DFT results

Compound & Symmetry & Case & Method & Remark & Highest optical phonon frequency at Γ [1/cm] & expt. \\
\hline
Ge2Sc2Te5 & P-3m1 & -1.2% (0001) biaxial strain & rVV10 & without LO-TO splitting & 234 & - \\
CsCl-type TiZn & - & - & DFT-PBEsol & without LO-TO splitting & 234 & - \\
Mg5S3Se2 & R3m & - & MACE-MPA-0 (machine-learned potential) & without LO-TO splitting & 390 & - \\
cubic SrTiO3 & Pm-3m & +1.6% biaxial strain in the (001) plane & DFT (LDA) & without LO-TO splitting & 562 & unstrained SrTiO3 (cubic perovskite, Pm-3m): highest zone-centre phonon 544 cm⁻¹ (single crystal, 300 K, infrared ellipsometry) \\
LaIn3 & Pm-3m & - & DFT (LDA) & without LO-TO splitting & 150 & - \\
CdGa5 & P-6m2 & - & PET-MAD-S 1.6 (machine-learned potential) & without LO-TO splitting & 143 & - \\
HfSTe & - & 2D slab, in-plane strain: -1%, biaxial & MACE-MPA-0 (machine-learned potential) & without LO-TO splitting & 272 & - \\
SiTe2 & P-3m1 & at the lattice parameters of VTe2 & vdW-DF-C09 & without LO-TO splitting & 282 & - \\
GeSi2 & Imm2 & under 2 GPa pressure & DFT-r2SCAN & without LO-TO splitting & 500 & - \\
hexagonal diamond (C) & - & -2% (0001) biaxial strain & LCBOP (force field) & without LO-TO splitting & 1334 & unstrained C (diamond, Fd-3m): highest zone-centre phonon 1332 cm⁻¹ (single crystal, T2g, Raman) \\
SrAl2HfO6 & P4/mmm & - & SevenNet-l3i5 (machine-learned potential) & without LO-TO splitting & 932 & - \\
ZnSiN2 & R3m & -1.6% (0001) biaxial strain & PET-MAD-S 1.6 (machine-learned potential) & without LO-TO splitting & 1034 & - \\
SnSiC2 & P63mc & - & PET-OMat-S (machine-learned potential) & without LO-TO splitting & 859 & - \\
AgAuHgSiS4 & I-4 & - & PET-OMAD-S (machine-learned potential) & without LO-TO splitting & 482 & - \\
GeO & - & sheet & DFT-r2SCAN & without LO-TO splitting & 705 & - \\
TaPbSe2 & P-6m2 & under uniaxial strain of -1% in the [11-20] direction & DFT-PBEsol & without LO-TO splitting & 282 & - \\
GeC & P63/mmc & under 0.5 GPa pressure & DFT (LDA) & without LO-TO splitting & 896 & - \\
HgZnS2 & P3m1 & - & Stillinger-Weber (force field) & without LO-TO splitting & 450 & - \\
Ga3PAs2 & I-4m2 & at the lattice parameters of Al3PAs2 & DFT-PBE & without LO-TO splitting & 338 & - \\
beta-Si3N4 & P63/m & under 5 GPa pressure & DFT-PBEsol & without LO-TO splitting & 1064 & Si3N4 (beta, P63/m) at ambient pressure: highest zone-centre phonon 1045 cm⁻¹ (ceramic, 300 K, micro-Raman) \\
Sr2ZnN2 & I4/mmm & - & DFT-PBEsol & without LO-TO splitting & 661 & - \\
B2 TiRu & - & under uniaxial strain of -2.4% in the [110] direction & DFT-r2SCAN & without LO-TO splitting & 245 & - \\
SnPtSe4 & - & 2D slab, in-plane strain: +2%, biaxial & PET-OMAD-S (machine-learned potential) & without LO-TO splitting & 225 & - \\
YScGaN3 & P3m1 & at the lattice parameters of YScInN3 & PET-OMAD-S (machine-learned potential) & without LO-TO splitting & 567 & - \\